monoclinic Ba3Pd2Zn4 (space group C2/m)
functional: r²SCAN+SOC
theoretical energy band gap: 0.00 eV

LiGaSi2O6 (space group C2/c)
functional: HSE06
theoretical energy band gap: 6.48 eV

rhombohedral Rh3Al4 (10-11) (space group R-3m), 10.7 Å thick film
functional: HISS
theoretical energy band gap: 0.00 eV

orthorhombic Ru3Co5 (space group Pmm2)
functional: PBEsol
theoretical energy band gap: 0.00 eV

hexagonal LaSF (space group P-6m2)
functional: r2SCAN
theoretical energy band gap: 2.02 eV
experimental value: LaSF (P4/nmm): band gap 2.71 eV (powder, diffuse reflectance)

hexagonal ordered In1.5Al0.5O3 (space group P-6m2)
functional: r²SCAN+rVV10
theoretical energy band gap: 1.78 eV

CdGaNO (space group Pca21), (010) surface, 13.8 Å film
functional: SOGGA
theoretical energy band gap: 0.71 eV

monoclinic ordered Ga0.6Al0.4As0.6Sb0.4 (010) (space group Cm), 8.3 Å thick film
functional: r²SCAN+rVV10
theoretical energy band gap: 1.09 eV

orthorhombic AuSn (010) (space group Pnma), 10.7 Å thick film
functional: HSE06
theoretical energy band gap: 0.00 eV
experimental value: bulk AuSn (B8_1, P63/mmc): band gap 0 eV (a metal, no gap)

tetragonal ordered Sr0.5Ca0.5Cu2O2 (space group I-4m2)
functional: HSE06
theoretical energy band gap: 2.96 eV

monoclinic K2HgTe2 (010) (space group C2/m), 7.0 Å thick film
functional: HISS
theoretical energy band gap: 2.94 eV

tetragonal WRu2 (001) (space group I41/amd), 17.6 Å thick film
functional: r2SCAN
theoretical energy band gap: 0.00 eV

monoclinic Ta2Co3Cu3 (010) (space group Cm), 3.6 Å thick film
functional: PBEsol
theoretical energy band gap: 0.00 eV

hexagonal Mg2Ge (10-10) (space group P-62m), 6.2 Å thick film
functional: MS-B86bl
theoretical energy band gap: 0.00 eV
experimental value: bulk Mg2Ge (antifluorite, Fm-3m): band gap 0.54 eV (298 K)

monoclinic ZrTi4Ir (100) (space group C2/m), 4.0 Å thick film
functional: r2SCAN
theoretical energy band gap: 0.00 eV

KNa2Sb (space group Fm-3m)
functional: vdW-DF-cx
theoretical energy band gap: 0.91 eV
experimental value: band gap 1.0 eV (cubic, p-type photocathode)

PtB, (11-20) film, about 9 Å thick
functional: HSE06
theoretical energy band gap: 0.00 eV

tetragonal Ti3Cu (space group P4/mmm)
functional: vdW-DF-cx
theoretical energy band gap: 0.00 eV

monoclinic LaYS3 (110) (space group P21/m), 10.6 Å thick film
functional: HISS
theoretical energy band gap: 2.75 eV

rhombohedral ordered In0.5GaAl0.5O3 (11-20) (space group R-3), 7.8 Å thick film
functional: PBEsol
theoretical energy band gap: 2.11 eV

orthorhombic GaAlNAs (100) (space group Pmn21), 13.9 Å thick film
functional: HSE06
theoretical energy band gap: 1.28 eV

cubic K2PdH6 (space group Fm-3m)
functional: HSE06
theoretical energy band gap: 4.46 eV

monoclinic Pt2Ni8Ga (110) (space group C2/m), 10.4 Å thick film
functional: HISS
theoretical energy band gap: 0.00 eV

cubic Te (001) (space group Pm-3m), 6.5 Å thick film
functional: HSE06
theoretical energy band gap: 0.00 eV
experimental value: bulk Te (P3121): band gap 0.35 eV (300 K)

Cs2RbI3 (space group Immm), (100) surface, 5.3 Å film
functional: HSE12s
theoretical energy band gap: 4.60 eV

monoclinic K2VBr6 (001) (space group C2/m), 11.8 Å thick film
functional: vdW-DF2
remark: doubtful: the gap is so narrow that the bands may be crossed or inverted
theoretical energy band gap: 0.05 eV

monoclinic HfSSe (space group P21/m)
functional: HSE06+D3(BJ)
theoretical energy band gap: 1.29 eV

Cd2SSe (space group Pmmn), (100) surface, 7.8 Å film
functional: N12-SX
theoretical energy band gap: 0.98 eV

tetragonal Co2PtNi (100) (space group I4/mmm), 7.2 Å thick film
functional: HSE06
theoretical energy band gap: 0.00 eV

tetragonal Ga2GeTe (110) (space group I-42d), 12.6 Å thick film
functional: HISS
theoretical energy band gap: 1.32 eV

monoclinic InGa2Al2B3P8 (space group P2)
functional: HSE06
theoretical energy band gap: 1.41 eV

monoclinic Mg4CuGa (001) (space group C2/c), 4.8 Å thick film
functional: LDA
theoretical energy band gap: 0.00 eV